Computed values

crystal; space group; case; functional; remark; calculated lowest direct bandgap [eV]; experiment
wurtzite gallium nitride; P6_3mc, no. 186; -1% [1-100] uniaxial strain; DFT-PBE; -; 1.902; unstrained GaN (wurtzite, P63mc): band gap = 3.44 eV (300 K)
InS; P-6m2; -; PBE+D3(BJ); -; 0.724; InS (β, orthorhombic): smallest direct gap = 2.58 eV
ordered Sn0.75Si0.25O2; P2/m, no. 10; -; DFT-PBE; -; 1.131; -
K2CaH2Br2; P4/mmm; -; PBE+D3; -; 3.595; -
Cd2Ga2O5; P-3m1, no. 164; P = 6 GPa; PBE0@PBE; -; 2.930; -
ordered W0.5Mo0.5Te2; -; sheet; hybrid DFT (HSE06); -; 1.644; -
ordered InSe0.75S0.25; P3m1, no. 156; (0001)-plane biaxial strain: -2%; PBE0@PBE; -; 2.142; -
Ag2P2S3Te3; Cm; -; HSE03; doubtful: the step to a band edge, which was taken from another method's bands, may not hold here; 0.648; -
MgZnSn2O6; R3, no. 146; (0001)-plane biaxial strain: -0.75%; PBE0@PBE; -; 4.728; -
yttrium orthoaluminate; R-3c, no. 167; +0.5% [0001] uniaxial strain; HSE06@PBE; -; 7.091; -
Ge5Si9; R3m; -; RPBE; -; 0.983; -
ordered Sn0.4Si0.6; Imm2, no. 44; -; DFT (r2SCAN); doubtful: the gap is so narrow that the bands may be crossed or inverted; 0.176; -
Mg2GeSiN4; Pc, no. 7; +1.5% [100] uniaxial strain; PBE0; -; 5.990; -
SnSb2Te4; -; sheet; vdW-DF; -; 0.909; -
Na5Cl3I2; C2/m; +1% biaxial strain in the (001) plane; DFT-PBE; -; 3.525; -
tetragonal zircon bismuth vanadate; -; -; DFT (LDA); -; 2.456; -
CuPt-ordered GaAlAs2; R3m; +1.5% uniaxial strain along [0001]; DFT-PBE; -; 0.612; -
PtZrSSe3; -; sheet, biaxial strain ε_∥ = +0.75%; GFN1-xTB (tight binding); -; 0.757; -
CsNaSe; P4/nmm, no. 129; -; DFT-PBEsol; -; 2.231; -
InGa2Al3N6; Cm, no. 8; -1.5% [100] uniaxial strain; GW (G₀W₀@PBEsol); -; 3.718; -
SrLa2SnO6; P21/c; at 3 GPa; RPBE; -; 2.119; -
titanium dioxide; Pnma, no. 62; -; DFT (r2SCAN); -; 3.802; TiO2 (anatase, I41/amd): smallest direct gap = 3.5 eV
LiAuTe; Fddd, no. 70; -; DFT (LDA); -; 1.669; -
InGaAl2O6; R3; -3.6% biaxial strain in the (10-10) plane; WC; -; 3.522; -
C3Si; P3m1, no. 156; -; DFT-PBE; -; 2.866; -
HfSeTe; -; sheet; HSE03; doubtful: the gap is so narrow that the bands may be crossed or inverted; 1.087; -
ordered Ge0.5Si0.5O2; P6_3, no. 173; same cell size and shape as SnSiO4; HSE06@PBE; -; 5.266; -
rutile tin dioxide; -; -; GW (G₀W₀@PBE); -; 1.907; band gap = 3.7 eV (rutile)
zinc-blende ZnO; -; (111) plane strained biaxially by +3%, remaining dimensions unchanged; GW (G₀W₀@PBE); -; 1.408; unstrained ZnO (zinc blende, F-43m): band gap = 3.27 eV
BaSrHf2O6; P4/mmm, no. 123; -2% [001] uniaxial strain; DFT-PBEsol; -; 3.829; -
In3GaTe2Se2; P3m1, no. 156; (0001)-plane biaxial strain: +0.5%; HSE06@PBE; -; 0.689; -
ordered Ga0.5Al1.5O3; R3, no. 146; -; GW (G₀W₀@PBE); -; 7.026; Ga0.5Al1.5O3 (alloy, R-3c): band gap = 7.88 eV (film, XPS energy-loss onset)